DFT results

hafnium zirconium sulfide (Hf2ZrS6) [R-3, rhombohedral] (ε_biax = +2% in the (0001) plane) was studied in vdW-DF-cx (remark: without LO-TO splitting), where its highest zone-center phonon frequency equals 319 cm⁻¹.

Within DFT (PBE), α-cristobalite silicon(IV) oxide (uniaxial [110] strain of -2%) is found to have a lowest optical phonon at the zone centre (negative if imaginary) of 35.39 cm⁻¹, a mean electronic relative permittivity of 2.245 and a long-wavelength refractive index (mean over directions) of 1.498. As measured, unstrained SiO2 (P41212) has an electronic permittivity of 2.2 (along c). As measured, unstrained SiO2 (low-cristobalite, P41212) has a refractive index of 1.484 (at 589 nm, 298 K, synthetic, mean index, white light, immersion).